{"formula": "lead(II) titanate", "sg": "P21/m", "xc": "PET-MAD-S 1.6+D3(BJ) (machine-learned potential)", "volume [Å3/atom]": 14.9, "measured": "PbTiO3 (P4mm): volume = 12.63 Å³/atom (diffraction)"}
{"formula": "BeCu3Te4", "sg": "P-43m", "xc": "DFT-PBEsol", "volume [Å3/atom]": 23.6}
{"formula": "MgCdS2", "sg": "Amm2", "xc": "hybrid DFT (HSE06)", "theoretical VBM–CBM gap [eV]": 2.90}
{"formula": "LaRu2FeO6", "sg": "R3", "xc": "PET-OMat-S (machine-learned potential)", "isotropic shear modulus μ (Hill approximation) [GPa]": 43.94, "Hill Young's modulus E_H [GPa]": 121.3, "second-order elastic constant C11 [GPa]": 262.8, "second-order elastic constant C12 [GPa]": 169.3, "second-order elastic constant C13 [GPa]": 136.9, "second-order elastic constant C33 [GPa]": 173.9}
{"formula": "Sc3Ni2Cu", "sg": "P-3m1", "xc": "r²SCAN+rVV10", "volume [Å3/atom]": 15.9}
{"formula": "Sc4W3S", "sg": "Cmmm", "xc": "DFT-PBEsol", "remark": "without LO-TO splitting", "highest optical phonon frequency at Γ [cm⁻¹]": 377}
{"formula": "Lu4SnSiS2", "sg": "I-4m2", "xc": "DFT (LDA)", "density of states N(E) averaged over approximately E_F ± 0.2 eV [states/eV per atom]": 0.235}
{"formula": "VWS4", "sg": "C2/m", "xc": "vdW-DF2", "density of states N(E) averaged over approximately E_F ± 0.4 eV [states/eV per atom]": 0.539}
{"formula": "Tl2BiO5", "sg": "C2/c", "case": "-0.75% [100] uniaxial strain", "xc": "DFT (r2SCAN)", "lattice constant a [angstrom]": 11.45, "lattice parameter b [angstrom]": 5.813, "lattice parameter c [angstrom]": 7.810, "ρ [g/cm³]": 9.497, "average nearest-neighbor distance [angstrom]": 2.191, "d_min(O–first shell) [angstrom]": 2.164}
{"formula": "HfAgGe2", "sg": "P4/nmm", "xc": "hybrid DFT (HSE06)", "density of states N(E) averaged over approximately E_F ± 0.2 eV [states/eV per atom]": 0.370, "isotropic shear modulus μ (Hill approximation) [GPa]": 64.21, "Hill Young's modulus E_H [GPa]": 163.0, "second-order elastic constant C11 [GPa]": 195.1, "second-order elastic constant C12 [GPa]": 102.4, "second-order elastic constant C13 [GPa]": 78.07}
{"formula": "SbN2F5", "sg": "Immm", "xc": "DFT (LDA)", "remark": "doubtful", "directional harmonic mean hole mass ⟨1/m_h*⟩⁻¹ [m_0]": 6.371}
{"formula": "tin(II) oxide", "case": "freestanding sheet", "xc": "DFT-PBEsol", "IP [eV]": 5.51}
{"formula": "CsCuSe", "sg": "Cmcm", "xc": "DFT (r2SCAN)", "volume [Å3/atom]": 36.8}
{"formula": "HfZrTi2Si8", "sg": "Pm", "case": "-1.6% biaxial strain in the (100) plane", "xc": "SevenNet-l3i5 (machine-learned potential)", "volume [Å3/atom]": 15.3}
{"formula": "LiCo2SbSe4", "sg": "I-42m", "case": "-1% biaxial strain in the (001) plane", "xc": "DFT (r2SCAN)", "volume [Å3/atom]": 22.1}
{"formula": "MnRu2Sb", "sg": "Fm-3m", "xc": "DFT (r2SCAN)", "bulk modulus K [GPa]": 213}